First-principles data

Within r2SCAN+D4, Mg2Cu (Fddd) is found to have a ΔH_f of -0.1 eV/atom. Measurements on it find a formation enthalpy of -26.4 kJ/mol, or -0.09121 eV/atom (powder, solution calorimetry in liquid tin).

Within r2SCAN0, orthorhombic PdS2 (Pbca) is found to have a ΔH_f of -0.5 eV/atom. In experiments on it, the formation enthalpy is -81 kJ/mol (298 K, thermochemical tables).

Y3Sc2Al3O12 garnet was studied in vdW-DF2, where its ΔH_f equals -3.8 eV/atom.

YTe3 (Cmcm) was studied in RPBE (remark: it relaxed far from the starting structure), where its ΔH_f equals -0.9 eV/atom.

Within HSE, kamiokite (Fe2Mo3O8) is found to have a ΔH_f of -1.9 eV/atom.

Within RPBE, GdPd3 (Pm-3m) is found to have a ΔH_f of -0.8 eV/atom. Measurements on it find a formation enthalpy of -319 kJ/mol (powder, direct synthesis calorimetry).

Within SCAN, A15 Nb3Pb (Pm-3n) is found to have a ΔH_f of 0.0 eV/atom. In the lab, Nb3Pb (Pm-3n) shows a formation enthalpy of -41.6 kJ/mol, or -0.1078 eV/atom (high-temperature direct synthesis calorimetry).

Lu5Ge3 (P63/mcm) was studied in optB86b-vdW, where its ΔH_f equals -0.8 eV/atom. In the lab, it shows a formation enthalpy of -0.9649 eV/atom (298.15 K).

Within revPBE+D3, Cs2HgSe2 (Pbam) is found to have a ΔH_f of -0.8 eV/atom.

L12 CoPt3 was studied in BEEF-vdW, where its ΔH_f equals -0.1 eV/atom.

cubic lithium sulfide was studied in HSE, where its ΔH_f equals -1.5 eV/atom. Measurements on it find a formation enthalpy of -440 kJ/mol, or -1.52 eV/atom (298 K, thermochemical tables).

rock-salt PbTe (Fm-3m) was studied in vdW-DF3-opt2, where its ΔH_f equals -0.4 eV/atom. Experimentally, it has a formation enthalpy of -73.2 kJ/mol (B1, 298 K).